Calculated properties

r2SCAN predicts that MoS2: monolayer MoS2 with 4 O added, structure 079e97 has an energy relative to the starting structure of -6.80 eV.

r2SCAN+rVV10 predicts that Ce4H(NH2)3N4 (space group Cm) has an energy above the convex hull of competing phases of 31 meV per atom.

Experimentally, ZrSi (B27 orthorhombic, Pnma) has a density of 5.56 g/cm³. r2SCAN gives beta-ZrSi (space group Cmcm) a mass density of 5.62 g/cc, an energy above the convex hull of competing phases of -103 meV per atom, a crystal binding energy relative to isolated atoms of 6.15 eV per atom and an electronic density of states at the Fermi level N(EF) of 0.24 per eV per atom.

r2SCAN+rVV10 gives Cs2Sn2S3 (space group I2_13) a volume per atom of 39.3 Å³/atom.

HSE06 gives LuOCl (space group P4/nmm) a calculated smallest direct gap of 6.27 eV.

PBE gives Lu2In (space group P63/mmc) a volume per atom of 26.5 Å³/atom.

VASP (PBE) predicts that Ge in Si(001) at −1.5% strain under H at Δμ = −0.08 eV has a surface free energy γs of 0.306 J m⁻², a Δμ at which the surface clears of -0.934 eV, an average surface stress of 0.377 N/m, a chemical-potential margin to the nearest phase boundary of 0.020 eV and a segregation energy E_seg of -0.0263 eV.

PET-MAD corrected by r2SCAN, by classical dynamics gives Rb3MgH5 (space group I4/mcm) (remark: an upper limit) a log₁₀ of the hydrogen self-diffusion coefficient (or its upper limit) from molecular dynamics with a DFT-corrected interatomic potential at 600 K with 2% of H sites vacant of -5.65 cm²/s and a log₁₀ σ_H (ionic, 600 K, 2% of H sites vacant, value or upper limit) of -0.81 log₁₀ of S/cm.

optB86b-vdW gives InSnF3 (space group P2_12_12_1) a formation enthalpy of -2.10 eV per atom.

r2SCAN gives Na2HgS2 (space group Ibam) a volume per atom of 24.1 Å³/atom.

HSE (25% exact exchange in Si, 33% in Ge) defect energies in mass action gives B-doped (10^18.55 cm⁻³) SiGe with x_Ge = 7% and a growth temperature of 900 °C a base-10 logarithm of the hole concentration per cm³ of 18.55 and a supersaturation expressed as a chemical potential difference of -0.140 eV.

r2SCAN+rVV10 gives Ca2ZnN2 (space group I4/mmm) a mass density of 3.65 g/cc, an energy above the convex hull of competing phases of -113 meV per atom and a crystal binding energy relative to isolated atoms of 4.05 eV per atom.

Experimentally, CuAlO2 (R-3m) has a density of 5.104 g/cm³ (rhombohedral, X-ray). r2SCAN+rVV10 predicts that 3R-CuAlO2 has a mass density of 5.18 g/cc, an energy above the convex hull of competing phases of -23 meV per atom and a crystal binding energy relative to isolated atoms of 5.72 eV per atom.

r2SCAN gives ScTaN2 (space group P6_3/mmc) a mass density of 9.83 g/cc and a crystal binding energy relative to isolated atoms of 7.26 eV per atom.

HSE06, with the vacuum from r2SCAN predicts that the (0001) face of Lu2MgSe4 (space group R-3m) has a HSE06-calculated ionization energy (IE) of 7.18 eV and a depth of the HSE06 conduction band minimum below the vacuum level of 4.28 eV.

r2SCAN predicts that half-Heusler TaIrSn has a magnetization M of 0.00 μ_B/atom.

r2SCAN gives AgBi2O6 (space group P2_1/c) a magnetization M of 0.00 μ_B/atom.

r2SCAN-D4 gives the ZIF built from Zn nodes and linkers having Cl in position 2 and F in positions 4 and 5 a mass density of 1.43 g/cc and a maximum inscribed sphere diameter of 10.0 Å.

As measured, CuGaCl4 (P-42c) has a volume of 24.90 Å³/atom (288 K, diffraction). r2SCAN predicts that CuGaCl4 (space group C222_1) has a volume per atom of 25.5 Å³/atom.

PBEsol gives NbC/13 ML AlN/GaN at −2.4% strain with In in channel monolayer 4 (remark: planes in order from the GaN) a sheet carrier density of 22.9 10¹²/cm², a mean height of the potential barrier of 2.09 eV, a buckling height of the least buckled nitride plane of 0.60 Å, a depth of the channel electron gas of 7.89 Å and a sub-band splitting of 1.17 eV.

HSE06 predicts that CdSb2O4 (space group Pbcn) has a calculated smallest direct gap of 3.47 eV.

r2SCANh predicts that K2NiF6 (space group Fm-3m) has a calculated band gap of 4.04 eV.

r2SCAN predicts that the (110) face of B2 TiOs (remark: on (110), nearest to Os and Ti) has an energy of dissociatively adsorbed N2 with adjacent fragments, using the r²SCAN functional of -1.88 eV.

VASP (PBE, half hole) gives NC–Si–O–Si(NH)–Cl dimers at +1.5% strain a ΔBE(N 1s) of -0.94 eV and a Si 2p XPS shift of the right-hand atom of 1.63 eV.

a learned potential, on slabs that it relaxed and DFT didn't gives ScInSi (space group Cmcm) a Wulff-averaged surface energy from slabs optimized by a machine learning interatomic potential without DFT relaxation of 0.98 J m⁻², a fractional contribution of the dominant facet family to the Wulff surface area, using MLFF-relaxed rather than DFT-relaxed slabs of 38 %, a flatness of the equilibrium crystal shape from slabs relaxed with a machine-learning potential rather than DFT of 1.12, an elongation of the Wulff construction from slabs optimized with a machine learning interatomic potential but not with DFT of 1.13 and a Wulff particle sphericity Ψ (surface slabs relaxed by a machine-learning force field, not DFT) of 0.94.

r2SCAN predicts that Ca2NdNbO6 (space group R3) has a mass density of 4.94 g/cc and an energy above the convex hull of competing phases of 21 meV per atom.

r2SCAN predicts that ordered Na0.5Li0.5Cl (space group R-3m) has a calculated band gap of 6.43 eV.

RPBE predicts that the (001) face of MgZrIr2Sb2 (space group P-4m2) has a RPBE ΔE_ads(*C) of 2.71 eV.

Measurements on LaAl3 (P63/mmc) find a formation enthalpy of -176 kJ/mol (powder, direct calorimetry). r2SCAN predicts that Ni3Sn-type LaAl3 (space group P6_3/mmc) has a formation enthalpy of -0.48 eV per atom.

r2SCAN+rVV10 predicts that Cd3Zn2S5 (space group C2) has a volume per atom of 22.6 Å³/atom.

r2SCAN+rVV10 gives the (112) face of La2RuIr (space group I4/mmm) an E_vac − EF of 3.00 eV.

Our DFT code (r2SCAN) gives 4H-SiC, doped with 10^16.5 cm⁻³ Al, grown at 1200 °C with anion share 0.9 a base-10 logarithm of the hole concentration per cm³ of 16.35 and a supersaturation expressed as a chemical potential difference of -1.45 eV.